First-principles data

HSE06 run on MnFe3 in P63/mmc, (0001) surface, 5.8 Å film finished: near-Fermi-level density of states (DOS, window half-width ≈ 0.2 eV) = 0.498 states/eV per atom, near-E_F spin polarization = -26.30 %, largest local magnetic moment (spin contribution) = 4.241 Bohr magnetons
r2SCAN run on calcium lead bromide (Ca2PbBr6), S(Br) (next to 1 Ca and 2 Pb) in a sheet, sublattice concentration 1/18 finished: net spin magnetic moment per cell = 1 Bohr magnetons, largest local magnetic moment (spin contribution) = 0.409 Bohr magnetons
r2SCAN+D3(BJ) run on GaIn3S2Se2 in No. 156, As(S) (site 4 of 4), sublattice concentration 1/12 (remark: doubtful: the moment doesn't fit the electron count, so bands are partly filled on this k-mesh) finished: net spin magnetic moment per cell = 0.556 Bohr magnetons, largest local magnetic moment (spin contribution) = 0.130 Bohr magnetons
optB88-vdW run on monoclinic P2W finished: near-Fermi-level density of states (DOS, window half-width ≈ 0.4 eV) = 0.333 states/eV per atom
HSE06 run on Ca-Mg-Ga compound CaMg5Ga2 in No. 71, (100) surface, t_film = 10.1 Å finished: WF = 3.42 eV
PET-OMat-S (machine-learned potential) run on Co-Pt-Ni-Al compound CoPtNi2Al4 in No. 99, Mn(Co), sublattice concentration 1/4 finished: energy of substitution = 0.64 eV
r2SCAN run on neodymium gold antimonide (NdAuSb2) in No. 129 finished: total magnetic moment per atom = 0.82 μ_B/atom
r2SCAN run on Pt-Fe compound PtFe in No. 51 finished: near-Fermi-level density of states (DOS, window half-width ≈ 0.4 eV) = 0.704 states/eV per atom, near-E_F spin polarization = -58.12 %, largest local magnetic moment (spin contribution) = 3.211 Bohr magnetons; vs observed: PtFe (P4/mmm): ordered moment = 2.8 μB (for Fe, by neutron diffraction, on a bulk sample)
SG4 run on tantalum molybdenum vanadium carbide (Ta4MoVC6) in No. 12, (110) surface, t_film = 8.8 Å (remark: doubtful: it includes the strain energy of another functional's geometry) finished: E_surf = 2.67 J m-2
HSE06 run on RbAuSeS2 in C2/c, (010) surface, 12.4 Å film finished: E_surf = 0.05 J m-2
LDA run on zirconium telluride (ZrTe3) in No. 11, 2D sheet, 1 layer thick (remark: doubtful: it includes the strain energy of another functional's geometry) finished: formation enthalpy = -0.67 eV/atom
rev-vdW-DF2 run on ScZrIn in P63/mmc (remark: doubtful: the cells may differ in a second way, such as a distortion that only some of them made, so their differences needn't come from the stated change) finished: near-Fermi-level density of states (DOS, window half-width ≈ 0.2 eV) = 1.424 states/eV per atom
PET-OMAD-S+D3(BJ) (machine-learned potential) run on Hf4ZrSe10 in C2/m, sheet, 1 layer finished: cleavage energy = 0.72 J m-2
LDA run on Au-Ag compound Au2Ag3 in No. 71, (001) surface, t_film = 21.5 Å finished: WF = 4.54 eV
SG4 run on Y-Rh-Zn compound Y2Rh2Zn in No. 15 finished: near-Fermi-level density of states (DOS, window half-width ≈ 0.2 eV) = 0.530 states/eV per atom
OFR2 run on Ni3Si in Pm-3m, As substituting for Ni, 1 in 24 finished: near-Fermi-level density of states (DOS, window half-width ≈ 0.4 eV) = 0.592 states/eV per atom
HSE06 run on BrClGeI2Rb2 in No. 71 finished: formation enthalpy = -1.31 eV/atom
HSE06 run on calcium tin fluoride (CaSnF6) in No. 225, (001) surface, t_film = 12.7 Å finished: E_surf = 0.33 J m-2
PBEsol run on Mg4HfSnO8 in F-43m, Sb substituting for Sn, 1 in 4 finished: net spin magnetic moment per cell = 0.926 Bohr magnetons, largest local magnetic moment (spin contribution) = 0.124 Bohr magnetons
r2SCAN run on chalcopyrite GeMgP2, Nb(Ge), sublattice concentration 1/8 finished: energy of substitution = 0.13 eV
r2SCAN+D3(BJ) run on bridgmanite (MgO3Si) in No. 62, Ge(Mg), sublattice concentration 1/8 finished: energy of substitution = 6.31 eV
SOGGA run on Mn-Fe-Co compound Mn2Fe2Co in No. 69, (010) surface, t_film = 5.9 Å (remark: doubtful) finished: total magnetic moment per atom = 1.14 μ_B/atom
BEEF-vdW run on Sc8C3Se3O in R-3m finished: near-Fermi-level density of states (DOS, window half-width ≈ 0.4 eV) = 0.401 states/eV per atom
r2SCAN run on La-Rh-Al compound LaRhAl5 in No. 123, Ga(Al) (3-fold site), sublattice concentration 1/20 finished: lattice parameter along the a axis = 4.362 angstrom, lattice constant c = 7.105 angstrom, mean dopant-site bond length (CN = 3) = 2.610 angstrom, relative variation of the volume per atom = 0.002 %
PBEsol run on BaSr2Zn in P4mm finished: near-Fermi-level density of states (DOS, window half-width ≈ 0.4 eV) = 1.050 states/eV per atom
HSE06 run on Hf-Zr-Cu compound HfZr2Cu in No. 123, (110) surface, t_film = 11.1 Å (remark: doubtful: it includes the strain energy of another functional's geometry) finished: E_surf = 1.78 J m-2
optB86b-vdW run on Sc-Ru-Rh compound Sc5Ru4Rh in No. 123 finished: near-Fermi-level density of states (DOS, window half-width ≈ 0.2 eV) = 0.793 states/eV per atom
HSE06 run on orthorhombic perovskite BaO3Ti, In(Ti), sublattice concentration 1/8 (remark: doubtful) finished: net spin magnetic moment per cell = 1 Bohr magnetons
HSE06 run on Cd4Mg2Se3Te3 in No. 1 finished: reciprocal of the direction-averaged inverse hole effective mass = 0.364 m₀, ΔE_mix vs. Cc MgCd2Te3 and Cc MgCd2Se3 = 10.29 meV per atom
r2SCAN run on Ti3Ni in Pm-3n, Zn substituting for Ni, 1 in 8 finished: near-Fermi-level density of states (DOS, window half-width ≈ 0.4 eV) = 1.201 states/eV per atom
r2SCAN run on Ga2In3P2Sb3(11-20) surface in No. 160, t_film = 6.5 Å finished: electron affinity (EA) = 4.51 eV
optPBE-vdW run on TiPd2 in I4/mmm, Au substituting for Pd, 1 in 18 finished: energy of substitution = 0.03 eV